When trigonal scandium silver selenide ScAgSe2 (No. 164) ((10-10) biaxial strain, ε = +1.5%) is calculated with HSE12, the calculated bandgap is 1.79 eV.
When monoclinic ZrNb4 intermetallic (No. 12) is calculated with PET-OMAD-S (machine-learned potential), the K_0 is 129 GPa.
When rhombohedral lanthanum yttrium hafnium oxide LaY3Hf4O14 (No. 166) ((0001) biaxial strain, ε = -1%) is calculated with hybrid DFT (HSE06), the calculated minimum direct band gap is 5.212 eV, the strain energy is 3.232 meV atom⁻¹ and the average in-plane stress (tensile positive) is -3.764 GPa.
When Au2In4Sn (I4mm) (-3.6% uniaxial strain along [001]) is calculated with DFT (r2SCAN), the unit-cell parameter a is 3.360 angstrom, the length of lattice vector c is 28.88 angstrom, the density ρ is 9.897 g/cm³, the average distance from each atom to its closest neighbor is 3.029 angstrom, the minimum distance from In to its nearest neighbors is 2.974 angstrom and the longest center-to-vertex distance in the In coordination polyhedron is 3.620 angstrom.
When L12 TiCo3 (uniaxially strained by +0.75% along [111]) is calculated with TASK (remark: doubtful), the net magnetization is 0.70 μB/atom.
We ran DFT (r2SCAN) on monoclinic C3 N6 Y2 (No. 12) ((001) biaxial strain, ε = +2.4%) and found that its conduction-band effective mass is 0.78 mₑ.
When tetragonal tungsten silicide W3Si2 (No. 127) ((001) biaxial strain, ε = -1%) is calculated with HISS+SOC (remark: doubtful), the electronic DOS in a window of about ±0.2 eV centered on the Fermi energy is 0.339 states/eV per atom.
We ran DFT-LDA on beta-BeO and found that its calculated bandgap is 7.17 eV. Experiment gives BeO (P63mc) a band gap of 10.6 eV.
We ran HSE06+D3 on monoclinic B2 O9 S2 (No. 5) (at 3 gigapascals) and found that its longest center-to-vertex distance in the S coordination polyhedron is 1.500 angstrom and its ΔV/V is -7.641 %.
We ran SevenNet-0 (machine-learned potential) on tetragonal Hf4FeCu3 intermetallic (No. 123) and found that its elastic stiffness constant C44 is 32.73 GPa, its ν_H is 0.407, its longitudinal wave speed c_L in a polycrystal is 3.643 km s⁻¹, its polycrystalline transverse sound velocity is 1.442 km s⁻¹ and its elastic Debye temperature θ_D is 191.0 K.
We ran DFT (r2SCAN) on ZrRh6Al (P4/mmm) (+1% biaxial strain in the (001) plane) and found that its electronic DOS in a window of about ±0.2 eV centered on the Fermi energy is 0.736 states/eV per atom, its strain energy is 2.391 meV atom⁻¹ and its average in-plane stress (tensile positive) is 2.759 GPa.
When monoclinic chromium manganese oxide Cr3MnO8 (No. 8) is calculated with DFT (r2SCAN), the average distance from the Cr site to its first coordination shell is 1.872 angstrom.
When monoclinic C4H3ClN2 (No. 14) is calculated with rVV10, the formation energy from the elements is -0.04 eV atom⁻¹.
When hexagonal uranium rhenium boride UReB3 (No. 194) (uniaxially strained by +2.4% along [11-20]) is calculated with MACE-MPA-0 (machine-learned potential), the wavenumber of the lowest-lying optical phonon at the Brillouin zone centre (negative if imaginary) is 105.3 1/cm.
We ran SOGGA11 on monoclinic Cd4 O8 Si1 Sn1 (No. 10) and found that its calculated bandgap is 1.14 eV.
We ran DFT (r2SCAN) on monoclinic Ba4 Cl1 F1 N4 (No. 5) and found that its calculated bandgap is 0.00 eV.
When rhombohedral thallium gallium fluoride TlGaF6 (No. 148) is calculated with RS-DDH, the calculated bandgap is 6.75 eV.
We ran PBEsol+D3(BJ) on orthorhombic As1 Hg2 Sb3 Sn2 (No. 38) and found that its electronic DOS in a window of about ±0.4 eV centered on the Fermi energy is 0.257 states/eV per atom.
We ran TPSS on monoclinic As3 Be2 P1 Si2 (No. 5) and found that its harmonic mean of the directional hole effective masses is 0.269 mₑ and its median optical excitation energy is 4.605 eV.
When delafossite CuAlO2 (R-3m) (+3% uniaxial strain along [1-100], other dimensions held) is calculated with PET-OMAD-S+D3(BJ) (machine-learned potential), the strain energy is 7.947 meV atom⁻¹ and the tension-positive uniaxial stress is 8.432 GPa.
We ran MVS on rhombohedral calcium selenide CaSe (No. 166) (remark: doubtful) and found that its harmonic mean of the directional hole effective masses is 1.385 mₑ.
We ran PET-OMAD-S (machine-learned potential) on monoclinic Al1 S1 Te1 (No. 14) and found that its wavenumber of the lowest-lying optical phonon at the Brillouin zone centre (negative if imaginary) is 34.73 1/cm.
When ZrPtGe2 (P4/nmm) is calculated with MACE-MPA-0 (machine-learned potential), the volume per atom is 17.7 Å³/atom.
We ran DFT (PBEsol) on tetragonal magnesium gallium selenide MgGa2Se4 (No. 111) (remark: doubtful) and found that its harmonic mean of the directional hole effective masses is 0.805 mₑ.
When triclinic Al3 C1 N1 P2 Si1 (No. 1) is calculated with DFT (r2SCAN), the volume per atom is 14.8 Å³/atom.
When CoNi4Fe3 (I4/mmm) is calculated with EAM (force field), the G_Hill is 58.55 GPa, the Hill Young's modulus E_H is 155.3 GPa, the highest Γ-point phonon frequency of the simulation cell is 306.6 1/cm, the ν_H is 0.327, the longitudinal wave speed c_L in a polycrystal is 5.163 km s⁻¹ and the polycrystalline transverse sound velocity is 2.620 km s⁻¹.
When Ta3HfO8 (I-42m) (on the lattice of Ta3TiO8) is calculated with DFT (PBEsol), the electronic DOS in a window of about ±0.4 eV centered on the Fermi energy is 0.895 states/eV per atom.
We ran r2SCAN+SOC on Sr2InBi5 (I4/mmm) (started as Fmmm) and found that its electronic DOS in a window of about ±0.2 eV centered on the Fermi energy is 0.588 states/eV per atom and its energy per atom referenced to the I4/mmm structure is 0.00 meV atom⁻¹.
When hexagonal potassium ytterbium sulfide KYbS2 (No. 194) is calculated with hybrid DFT (HSE06), the density ρ is 4.612 g/cm³, the average distance from each atom to its closest neighbor is 2.826 angstrom, the unit-cell parameter a is 3.953 angstrom, the length of lattice vector c is 14.70 angstrom and the K-site bond length averaged over the 6 nearest neighbours is 3.184 angstrom.
We ran DFT (PBEsol) on orthorhombic Ge1 Li2 S4 Zn1 (No. 31) and found that its volume per atom is 19.5 Å³/atom. As measured, Ge1 Li2 S4 Zn1 (Pc) has a volume of 19.84 Å³/atom (296 K, diffraction).
We ran DFT (PBEsol) on LaPtGa2 (Cmmm) (-4.5% biaxial strain in the (010) plane) (remark: doubtful: two programs disagree under PBEsol) and found that its strain energy is 51.89 meV atom⁻¹.
We ran DFT (r2SCAN) on orthorhombic RuAg6Pd2 intermetallic (No. 71) (remark: doubtful) and found that its electronic DOS in a window of about ±0.2 eV centered on the Fermi energy is 0.501 states/eV per atom and its largest local magnetic moment (spin contribution) is 2.045 μB.